compound & space group & case & method & atomic volume [Å^3/atom] & observed \\
\hline
NbSe & P6₃/mmc, no. 194 & - & GGA-PBEsol & 17 & - \\
Ga₄Al₂As₅Sb & P3m1, no. 156 & - & GGA-PBEsol & 24 & - \\
LiVPd₂ & P4/mmm, no. 123 & - & r2SCAN meta-GGA & 14 & - \\
ScZrRhCu & F-43m & - & r2SCAN+D3(BJ)-ATM & 17 & - \\
Ba₃La & Pmm2, no. 25 & - & GGA-PBEsol & 49 & - \\
Cd2HgSe3 & Cc & +1.5% biaxial strain in the (001) plane & MACE-MPA-0 (machine-learned potential) & 31 & - \\
InAl₃N₂As₂ & P3m1, no. 156 & at p = 5 GPa & HSE06 hybrid DFT & 17 & - \\
rock-salt NaBr & - & - & r2SCAN meta-GGA & 26 & volume 26.65 Å³/atom (305 K, diffraction) \\
YSI & R-3m & - & rev-vdW-DF2 & 31 & - \\
Y3PdAg2 & C2/m & - & HSE06 hybrid DFT & 23 & - \\
Mg₄Au₄Al₃Ga & P4̄3m, no. 215 & - & GGA-PBEsol & 20 & - \\
CsLiCdS2 & P3m1 & - & WC & 25 & - \\